DFT results

SnZnO₂ [P4/nmm]
functional: DFT-LDA
calculated band-gap energy: 1.24 eV

MnSb [P6₃/mmc], started as wurtzite
functional: r²SCAN
density of states within about 0.4 eV of the Fermi energy: 0.286 states/eV per atom
spin polarization ratio near the Fermi energy: 46.07 %
maximum local spin moment: 3.992 Bohr magnetons
experiment: ordered moment = 3.3 μB (NiAs type, powder, for Mn, 293 K, magnetic form factor extrapolated to zero scattering vector, neutron diffraction)

ordered Mg₀.₂Zn₀.₈S [R3m], +3% biaxial strain in the (0001) plane, other dimensions held
functional: GGA-PBEsol
hole conductivity effective mass (directional harmonic mean): 0.459 m_e
strain energy E_s: 17.30 meV per atom
⟨σ_∥⟩ (tension positive): 4.570 GPa

ordered Zr₀.₅Ti₀.₅N [R-3m]
functional: r²SCAN
density of states within about 0.2 eV of the Fermi energy: 0.379 states/eV per atom

Zn₆S₅Te [Cm], -2% uniaxial strain along [100]
functional: GGA-PBE
hole conductivity effective mass (directional harmonic mean): 0.322 m_e
strain energy E_s: 2.517 meV per atom
uniaxial stress (tension positive): -1.645 GPa

ordered Ni₂Ge₀.₂₅Si₀.₇₅ [Imm2], at 4 GPa
functional: r²SCAN
density of states within about 0.4 eV of the Fermi energy: 0.480 states/eV per atom

Si2Ge5C [P3m1]
functional: GGA-PBE
density of states within about 0.2 eV of the Fermi energy: 0.085 states/eV per atom

ordered Cd₀.₅Zn₀.₅Se [P3m1]
functional: PW91
electron band mass: 0.08 m_e

MnS [P63/mmc], at 10 GPa
functional: GGA-PBE
cell volume per atom: 12.9 Å^3/atom
experiment: MnS (F-43m) at ambient pressure: volume = 21.95 Å³/atom (diffraction)

Mg₄Zn₃O₇ [R3m], +1% biaxial strain in the (0001) plane
functional: PET-OMat-S+D3(BJ) (machine-learned potential)
cell volume per atom: 9.7 Å^3/atom

ordered PbS₀.₄Se₀.₆ [R-3m], +1% uniaxial strain along [11-20]
functional: DFT-LDA
strain energy E_s: 0.544 meV per atom
uniaxial stress (tension positive): 0.671 GPa

PbCuO₂ [P4/nmm], -1.6% biaxial strain in the (001) plane
functional: DFT-LDA
cell volume per atom: 14.3 Å^3/atom

GaAlSb2 [P3m1]
functional: r²SCAN0
calculated lowest direct band-gap energy E_dir: 1.727 eV

TlAsS₂ [R-3m]
functional: PET-OMat-S (machine-learned potential)
cell volume per atom: 23.4 Å^3/atom
experiment: TlAsS2 (P21/c): volume = 25.73 Å³/atom (diffraction)

Y3Sc5N8 [Cmm2]
functional: DFT-LDA
a-axis lattice constant: 6.475 angstrom
b-axis lattice constant: 9.200 angstrom
c: 6.497 angstrom
mass per unit volume: 5.179 g/cm3
nearest-neighbor distance averaged over all atoms: 2.247 angstrom

Zr2WTiSe8, sheet
functional: GGA-PBEsol
remark: doubtful: the average over energy may be far from the value at the Fermi level itself, and can even change the other way
density of states within about 0.2 eV of the Fermi energy: 0.521 states/eV per atom